First-principles data

compound & measured & theory & bulk modulus [GPa] \\
\hline
gadolinium orthoferrite (GdFeO3) & bulk modulus = 182.9 GPa (orthorhombic perovskite, single crystal, high-pressure single-crystal X-ray diffraction) & BLYP, under hydrostatic pressure & 153 \\
B2 thallium(I) bromide & bulk modulus = 22.4 GPa (adiabatic) & r²SCAN+rVV10 & 28 \\